DFT results

r²SCAN run on TiSiC2 (R3m, rhombohedral), R3m ordering, 38% unlike pairs finished: energy relative to the R3m ordering with 25% unlike pairs = 22.34 meV atom⁻¹
PET-MAD-S 1.6 (machine-learned potential) run on A15 Nb3Ge, -1.5% equibiaxial strain in (111), other strain components zero finished: elastic strain energy = 7.073 meV atom⁻¹, half-trace of the in-plane stress tensor (compression negative) = -4.491 GPa
r²SCAN run on Al2ZnB6 (P63/mmc, hexagonal) finished: V/N = 8.6 Å3/atom
GGA-PBEsol run on ZrSiSe4 (I41/amd, tetragonal) finished: ΔEf = -0.76 eV/atom
PBEsol+DMFT run on PdNi3Te8 (C2/m, monoclinic) finished: maximum dynamically screened moment of a d shell in the paramagnetic state = 0.081 Bohr magnetons, max. d-shell μ_inst = 1.004 Bohr magnetons, quasiparticle mass renormalization = 1.122
EV93 run on TcF6 (P-31m, trigonal) finished: electronic density of states near the Fermi level (within about 0.2 eV) = 1.693 states/eV per atom
GGA-PBEsol run on MnTi2ScO6 (R3, rhombohedral) (remark: doubtful) finished: ΔEf = -2.88 eV/atom
MACE-MPA-0 (machine-learned potential) run on InFeRuNb (F-43m, cubic), +3% equibiaxial strain in (001), other strain components zero finished: elastic strain energy = 32.15 meV atom⁻¹, half-trace of the in-plane stress tensor (compression negative) = 9.972 GPa
mBJ run on MgPbSrH6 (P3m1, trigonal) finished: optical absorption threshold at 10 per micron = 3.783 eV, reflectance R at λ = 589 nm = 16.64 %, n at 589 nm = 2.378, k at 589 nm = 0.000, n at 193 nm = 1.607, k at 193 nm = 1.529
r2SCAN+SOC run on AgAl5 (Pmma, orthorhombic) finished: electronic density of states near the Fermi level (within about 0.4 eV) = 0.340 states/eV per atom
HSE06+D3 run on LaFBr2 (R3m), on the lattice of LaFI2 finished: mean distance to the closest neighbouring atom = 2.807 Å, average distance from the Br site to its 6 nearest neighbors = 3.141 Å
r2SCAN+D3(BJ) run on CdI2-type SnSe2, (10-10) plane strained biaxially by +0.75% finished: V/N = 26.6 Å3/atom; vs measured: unstrained SnSe2 (P-3m1): volume = 25.73 Å³/atom (diffraction)
HSE run on InGaZnO4 (R3m) finished: calculated band gap = 3.01 eV; vs measured: InGaZnO4 (R-3m): band gap = 3.5 eV (single crystal)
rVV10 run on C4H12Br6O4Ta2 (P-1, triclinic), (001) plane strained biaxially by -4.5% finished: hole conductivity effective mass (directional harmonic mean) = 2.068 m0, elastic strain energy = 7.246 meV atom⁻¹, half-trace of the in-plane stress tensor (compression negative) = -1.994 GPa
AM05 run on NiIrPt (P3m1, trigonal) finished: electronic density of states near the Fermi level (within about 0.2 eV) = 1.787 states/eV per atom, spin polarization near EF = -8.33 %, maximum local spin moment = 0.597 Bohr magnetons
SCAN run on NbAg2 (P6/mmm), +3.38% shear strain between [0001] and [1-100] finished: electronic density of states near the Fermi level (within about 0.2 eV) = 0.274 states/eV per atom, ⟨vF⟩ = 5.380 10⁵ m/s
rev-vdW-DF2 run on PbSi4C (P3m1, trigonal) finished: V/N = 18.7 Å3/atom
GGA-PBEsol run on Ca3SeTe2 (P-3m1, trigonal) finished: calculated minimum direct band gap = 2.353 eV
GGA-PBEsol run on CrNb5 (Cmmm, orthorhombic), (001) plane strained biaxially by +2% finished: electronic density of states near the Fermi level (within about 0.2 eV) = 1.286 states/eV per atom, elastic strain energy = 9.847 meV atom⁻¹, half-trace of the in-plane stress tensor (compression negative) = 5.057 GPa
GGA-PBEsol run on InAuPd2 (P4/mmm, tetragonal) finished: ΘD (elastic) = 284.5 K
vdW-DF2 run on Ti4HgMg3N8 (P1, triclinic) (remark: doubtful: it includes the strain energy of another functional's geometry) finished: ΔEf = -1.18 eV/atom
r2SCAN+SOC run on YHfZr6Cu4 (I4mm) finished: V/N = 19.7 Å3/atom
GGA-PBEsol run on GaAl2Sb3 (P3m1) finished: polycrystalline shear modulus in the Voigt-Reuss-Hill approximation = 29.67 GPa, Young's modulus (Voigt–Reuss–Hill average) = 75.10 GPa, elastic constant C11 = 98.20 GPa, elastic constant C12 = 33.99 GPa, elastic constant C13 = 28.02 GPa
GGA-PBEsol run on Zn2Ni6N (P4/mmm, tetragonal) finished: ΔEf = -0.19 eV/atom